| compound | space group | system | method | remark | result | measured |
|---|---|---|---|---|---|---|
| orthorhombic Ni1 Si1 | Pmmn, No. 59 | +1.2% biaxial strain in the (010) plane | LDA | - | atomic volume 11.1 Å³ per atom | unstrained Ni1 Si1 (Pnma): volume = 12.15 Å³/atom (diffraction) |
| monoclinic N2 O1 Si1 Ti1 | P2_1, No. 4 | +4.5% biaxial strain in the (001) plane | PW91 | - | calculated bandgap 2.20 eV | - |
| monoclinic Ca1 Mn4 Si4 Zr1 | C2/m, No. 12 | - | PBE | - | electronic density of states near the Fermi level (within about 0.2 eV) 0.536 states/eV per atom; spin polarization P close to the Fermi level 8.93 %; maximum local spin moment 1.865 μB | - |
| GeBi2Te4 | I-4m2 | - | PBE | - | atomic volume 34.0 Å³ per atom | GeBi2Te4 (R-3m): volume = 29.61 Å³/atom (diffraction) |
| monoclinic C1 N4 Ta2 Ti3 | Cm, No. 8 | - | PBEsol | - | ρ 9.355 g/cm³; mean NN distance 2.143 Å; unit cell dimension a 7.507 Å; lattice parameter b 2.919 Å; unit-cell edge length c 9.664 Å; interaxial angle β in the conventional cell 106.0 degrees | - |
| monoclinic Ge1 N8 Si5 | Pm, No. 6 | +2.25% biaxial strain in the (001) plane | HSE06@PBE | - | calculated direct band gap 5.490 eV | - |
| tetragonal Ga4 N1 P1 Sb2 | I-4, No. 82 | - | r2SCAN | - | m_e* 0.10 m_0 | - |
| In4Te2SeS | P3m1 | - | PBE+D3(BJ) | - | modulus of rigidity (Hill average) 13.51 GPa; Hill Young's modulus E_H 34.69 GPa; elastic stiffness coefficient c11 56.55 GPa; elastic stiffness coefficient c12 19.38 GPa; elastic stiffness coefficient c13 16.07 GPa; elastic stiffness coefficient c33 33.28 GPa | - |
| monoclinic Co1 Ga1 Na2 O4 | C2/m, No. 12 | - | PBEsol | - | atomic volume 9.8 Å³ per atom | - |
| rutile VO2 | P4_2/mnm, No. 136 | - | BLYP | - | electronic density of states near the Fermi level (within about 0.2 eV) 0.546 states/eV per atom; spin polarization P close to the Fermi level 99.43 %; maximum local spin moment 1.057 μB | - |
| trigonal Hf2 S3 Se5 Zr2 | P3m1, No. 156 | +2% biaxial strain in the (0001) plane | PBE+D3(BJ) | - | calculated bandgap 0.41 eV | - |
| As2 S3 | - | atomically thin sheet, on the lattice of As2Se3 | TPSS | - | ionization energy 5.67 eV | - |
| YN | P63/mmc | - | r2SCAN | - | atomic volume 17.1 Å³ per atom | YN (Fm-3m): volume = 14.65 Å³/atom (diffraction) |
| SrSnTi2O6 | P4/mmm | - | LDA | doubtful | direction-averaged hole mass m_h (harmonic mean) 0.794 m_0 | - |
| trigonal Cs1 Mo2 O8 V1 | P-3m1, No. 164 | +3% shear strain between [11-20] and [0001] | PBEsol | - | total magnetic moment per atom 0.17 μB per atom | - |
| rhombohedral Al1 Ga3 O8 Zn2 | R-3m, No. 166 | -0.75% biaxial strain in the (0001) plane | PET-OMat-S+D3(BJ) (machine-learned potential) | - | elastic strain energy 1.338 meV/atom; mean in-plane stress (negative in compression) -2.808 GPa | - |
| tetragonal Cu2 S1 Se1 | P4mm, No. 99 | on the lattice of Fe2SSe | LDA | - | electronic density of states near the Fermi level (within about 0.2 eV) 0.638 states/eV per atom; Fermi velocity averaged over the Fermi surface 4.589 10⁵ m/s | - |
| orthorhombic Mo1 S5 Ti1 | Pmn2_1, No. 31 | at 1 GPa | PBEsol | doubtful: the cell's symmetry or starting geometry may have kept it from a lower structure | electronic density of states near the Fermi level (within about 0.4 eV) 0.482 states/eV per atom | - |
| MnP-type PtGe | - | - | LDA | - | electronic density of states near the Fermi level (within about 0.2 eV) 0.245 states/eV per atom | - |
| rhombohedral Li2 O6 Sb1 V1 | R-3, No. 148 | - | HSE06 | - | calculated bandgap 2.91 eV | - |
| tetragonal perovskite PbTiO3 | - | - | MACE-MPA-0 (machine-learned potential) | - | elastic stiffness coefficient c44 32.95 GPa; polycrystalline Poisson's ratio ν (Hill average) 0.263; isotropic aggregate V_P 4.302 km s⁻¹; shear sound speed (polycrystalline) 2.439 km s⁻¹; θ_D from elastic constants 331.7 K | C44 = 65.1 GPa (Brillouin scattering), Poisson's ratio = 0.2 (perovskite, ceramic, approximate), Debye temperature = 337 K (polycrystal, calorimetric, specific heat) |
| O2 Pb1 Sn1 | - | atomically thin sheet, +0.8% biaxial strain in its plane | GLLB-SC | doubtful | m_e* 0.60 m_0 | - |
| triclinic Ge5 S1 Se2 Te2 | P1, No. 1 | - | PBEsol | - | relative energy taking the Cm atomic ordering with 0% unlike-species pairs as zero -0.003 meV/atom | - |
| tetragonal Fe7 Pd6 Pt1 | P4/mmm, No. 123 | - | SevenNet-l3i5 (machine-learned potential) | - | formation energy per atom -0.13 eV/atom | - |